Li2O (space group Fm-3m) / HSE06 / calculated E_gap: 6.7 eV [measured: optical gap = 6.6 eV (optical absorption)]
NaBiTe2 (space group R-3m, No. 166) / PBEsol / calculated E_gap: 1.0 eV
white tin (Sn) / PBE / calculated E_gap: 0.0 eV [measured: band gap = 0 eV (a metal, no gap)]
ordered GeS0.5Te0.5 (space group R3m, No. 160), (0001) biaxial strain, ε∥ = +1.5%, ε⊥ = 0 / PBE0@PBE / calculated E_gap: 1.5 eV
Ti2Li (space group I4/mmm) / PBE / calculated E_gap: 0.0 eV
perovskite KMgF3 (space group Pm-3m), at 3 GPa / GW (G0W0@PBE) / calculated E_gap: 11.7 eV
Ta2CoNi (space group Pmmm, No. 47) / PBEsol / calculated E_gap: 0.0 eV
wurtzite AlN, -1% (0001) biaxial strain / GW (G0W0@PBEsol) / calculated E_gap: 6.0 eV [measured: unstrained AlN (2H, P63mc): band gap = 6.2 eV (direct)]